Computed values

SrLaPd2Sb2 (P-3m1) by vdW-DF3-opt1 -> atomic volume 25.6 Å^3/atom
Ba3SrZnAu (Pmm2) by r2SCAN+D4+SOC -> atomic volume 41.2 Å^3/atom
InGa5Sb6 (P3m1) by DFT-PBEsol -> atomic volume 29.6 Å^3/atom
ordered TaW0.5Mo0.5 (P4mm) by DFT-PBEsol -> atomic volume 16.5 Å^3/atom
TiTaIr2 (Pm) by DFT-PBEsol -> atomic volume 15.4 Å^3/atom
BeZn3S4 (P-43m) by PET-OMat-S (machine-learned potential) -> atomic volume 18.6 Å^3/atom
Ga5N2P3 (R3m) by BEEF-vdW -> atomic volume 17.3 Å^3/atom
SrMgAg2In2 (P-3m1) by DFT-HSE06 -> atomic volume 25.3 Å^3/atom
CuGaI4 (I-4), external pressure of 0.5 GPa by DFT-r2SCAN -> atomic volume 36.1 Å^3/atom; vs lab value: CuGaI4 (I-4) at ambient pressure: volume 35.91 Å³/atom (diffraction)
BeCuAgSnTe4 (I-4) by MACE-MPA-0 (machine-learned potential) -> atomic volume 29.3 Å^3/atom
ZnGaSn (Fmmm) by DFT-r2SCAN -> atomic volume 20.5 Å^3/atom
Hf2PtS2Se4 (P3m1) by r2SCAN+rVV10 -> atomic volume 23.0 Å^3/atom
ordered SnS1.5Te0.5 (P-3m1), (0001) biaxial strain, ε = +1% by rVV10 -> atomic volume 26.4 Å^3/atom
Ba2CaSiO (C2/m) by PET-OMAD-S (machine-learned potential) -> atomic volume 26.7 Å^3/atom
In4GeBi2S (I-42m) by DFT-HSE06 -> atomic volume 33.0 Å^3/atom
Ca4MgTe5 (Immm), (001) biaxial strain, ε = +1% by DFT-r2SCAN -> atomic volume 31.7 Å^3/atom
LaSbAs (P-6m2) by r2SCAN+D3(BJ) -> atomic volume 27.2 Å^3/atom
AgCuSn (I4/mmm) by DFT (LDA) -> atomic volume 17.2 Å^3/atom
YCuSe2 (P2/m) by DFT-PBEsol -> atomic volume 22.2 Å^3/atom
PbB2Se4 (I422) by DFT-PBEsol -> atomic volume 21.5 Å^3/atom
Ag2ZnGeS2Te2 (Fmm2) by PET-OMAD-S (machine-learned potential) -> atomic volume 25.0 Å^3/atom
Y3CuPd2In3 (P-6) by DFT-r2SCAN -> atomic volume 21.5 Å^3/atom
K2Li2HfTe4 (C222) by DFT-r2SCAN -> atomic volume 34.7 Å^3/atom
In2Se (Cmcm) by DFT-PBEsol -> atomic volume 25.9 Å^3/atom
KHI2 (I4/mcm), (001) biaxial strain, ε = -1.5% by DFT-PBEsol -> atomic volume 33.0 Å^3/atom
Mg2Si (P4/nmm) by vdW-DF2 -> atomic volume 21.2 Å^3/atom; vs lab value: Mg2Si (Fm-3m): volume 21.22 Å³/atom (diffraction)
Fe3GaZn2 (P6/mmm) by DFT-PBEsol (remark: not the ground state) -> atomic volume 14.3 Å^3/atom
Zr2TeSe6 (C2/m) by DFT-PBEsol -> atomic volume 25.6 Å^3/atom
ordered Ni4Sn0.5Ge0.5 (C2/m) by HSE03 -> atomic volume 12.8 Å^3/atom
InGa3P3As (R3m), -0.5% biaxial strain in the (0001) plane by MS0 -> atomic volume 22.1 Å^3/atom
ZrPtNi4 (F-43m) by DFT-HSE06 -> atomic volume 12.6 Å^3/atom
Na2BaSrSb2 (P-4m2) by DFT (LDA) -> atomic volume 36.5 Å^3/atom